Computed values

Fr2LiYAt6 (Fm-3m)
functional: r2SCAN+rVV10
calculated maximum gap around the Fermi energy: 3.037 eV
calculated E_LUMO − E_HOMO: 3.037 eV

ordered In₀.₂Ga₀.₂Al₀.₆P (P1), point defect Ge_{Al} (site 2 of 3), 1 of 12 replaced
functional: DFT-HSE06
calculated maximum gap around the Fermi energy: 1.909 eV
calculated E_LUMO − E_HOMO: 0.000 eV

ordered In₀.₅Al₀.₅Se (Cc), point defect As_{Se} (site 2 of 2), 1 of 16 replaced
functional: DFT-HSE06
calculated maximum gap around the Fermi energy: 0.628 eV

CsLaMnCl₆ (cesium lanthanum manganese chloride) (P312)
functional: HISS
calculated maximum gap around the Fermi energy: 5.994 eV
calculated E_LUMO − E_HOMO: 5.994 eV
largest on-site spin moment: 4.660 μ_B

In₂AlN₃ (indium aluminum nitride) (R3), point defect V_{Al}⁰ (site 2 of 2), 24-atom supercell
functional: DFT-HSE06
calculated maximum gap around the Fermi energy: 0.367 eV
calculated E_LUMO − E_HOMO: 0.000 eV
cell spin magnetic moment: 3 μ_B
largest on-site spin moment: 0.698 μ_B

Mg2Zn2Se3Te (Cm), neutral Te vacancy, 32-atom cell
functional: DD-r2SCANH
calculated maximum gap around the Fermi energy: 2.882 eV
calculated E_LUMO − E_HOMO: 2.882 eV

TiI2O7 (Cmc21), neutral I interstitial, 40-atom cell
functional: TASK
remark: doubtful: the cells may differ in a second way, such as a distortion that only some of them made, so their differences needn't come from the stated change
calculated maximum gap around the Fermi energy: 1.976 eV

KNa2YCl6 (R3), Se substituting for Cl (site 1 of 2), 1 in 18
functional: RS-DDH
remark: doubtful
calculated maximum gap around the Fermi energy: 3.839 eV

Ge1 Sb1 Sc1 Te4 (P1)
functional: DFT-r2SCAN
calculated maximum gap around the Fermi energy: 0.231 eV
calculated E_LUMO − E_HOMO: 0.231 eV

Al4 As3 Ga2 P3 (P3m1), point defect Si_{Ga} (site 1 of 2), 1 of 8 replaced
functional: DFT-HSE06
remark: doubtful
calculated maximum gap around the Fermi energy: 1.414 eV

ordered Hg₀.₅Zn₀.₅Se₀.₅Te₀.₅ (P-4m2), point defect Li_{Zn} (next to 4 Se), 1 of 8 replaced
functional: r2SCAN+D3(BJ)-ATM
calculated maximum gap around the Fermi energy: 0.499 eV
calculated E_LUMO − E_HOMO: 0.000 eV

manganese(II) fluorosulfate (P-3), point defect V_{F}⁰, 33-atom supercell
functional: DFT-HSE06
calculated maximum gap around the Fermi energy: 4.203 eV
calculated E_LUMO − E_HOMO: 2.092 eV
cell spin magnetic moment: 14 μ_B
largest on-site spin moment: 4.566 μ_B

Pb2AlTaO6 (Fm-3m), neutral Pb vacancy, 30-atom cell
functional: DFT-HSE06
calculated maximum gap around the Fermi energy: 2.379 eV
calculated E_LUMO − E_HOMO: 1.190 eV

ordered In₀.₂₅Al₀.₇₅N (Amm2), point defect V_{Al}⁰ (site 2 of 2), 32-atom supercell
functional: TM
calculated maximum gap around the Fermi energy: 0.649 eV
calculated E_LUMO − E_HOMO: 0.068 eV

ScGa3Al3N7 (Cm), Cd substituting for Al (site 2 of 3), 1 in 9
functional: PBEsol0
calculated maximum gap around the Fermi energy: 2.630 eV
calculated E_LUMO − E_HOMO: 1.695 eV
cell spin magnetic moment: 1 μ_B
largest on-site spin moment: 0.552 μ_B

silicon ditelluride, point defect Al_{Si} in a sheet, 1 of 8 replaced
functional: BLYP
calculated maximum gap around the Fermi energy: 1.295 eV
calculated E_LUMO − E_HOMO: 0.000 eV

α-PbO2 (Pbcn)
functional: DFT-HSE06
calculated maximum gap around the Fermi energy: 0.224 eV
calculated E_LUMO − E_HOMO: 0.224 eV
lab value: PbO2 (β, P42/mnm): optical gap 1.7 eV

GaAl6PAs6 (R3m), neutral As vacancy (site 2 of 6), 42-atom cell
functional: DFT-HSE06
remark: doubtful
calculated maximum gap around the Fermi energy: 0.922 eV
cell spin magnetic moment: 1 μ_B

Ag1 Br6 Na2 Sb1 (R3), point defect S_{Br} (site 1 of 2), 1 of 24 replaced
functional: DFT-HSE06
calculated maximum gap around the Fermi energy: 2.339 eV
calculated E_LUMO − E_HOMO: 0.000 eV

Cd2Hg2ZnSe5 (I-4m2)
functional: r2SCAN+SOC
calculated maximum gap around the Fermi energy: 0.217 eV
calculated E_LUMO − E_HOMO: 0.217 eV

chalcopyrite AgInS2 (I-42d)
functional: HISS
calculated maximum gap around the Fermi energy: 1.942 eV
calculated E_LUMO − E_HOMO: 1.942 eV
lab value: band gap 1.87 eV (chalcopyrite, 300 K)

barium indium oxide (C2/c)
functional: DFT-HSE06
calculated maximum gap around the Fermi energy: 2.122 eV
calculated E_LUMO − E_HOMO: 2.122 eV
lab value: Ba2In2O5 (Ima2): optical gap 2.94 eV (at an unstated temperature, by diffuse reflectance spectroscopy, on a polycrystal)

alpha-MoO3 (Pnma), Se substituting for O (site 3 of 3), 4.17% Se
functional: DD-RSH-CAM
remark: doubtful: the cells may differ in a second way, such as a distortion that only some of them made, so their differences needn't come from the stated change
calculated maximum gap around the Fermi energy: 2.427 eV
calculated E_LUMO − E_HOMO: 2.427 eV
lab value: undoped MoO3 (orthorhombic alpha-MoO3, Pnma): band gap 3.2 eV

Cs1 F1 H2 Na2 (Immm), point defect V_{F}⁰, 30-atom supercell
functional: DFT-PBEsol
calculated maximum gap around the Fermi energy: 1.571 eV
calculated E_LUMO − E_HOMO: 0.439 eV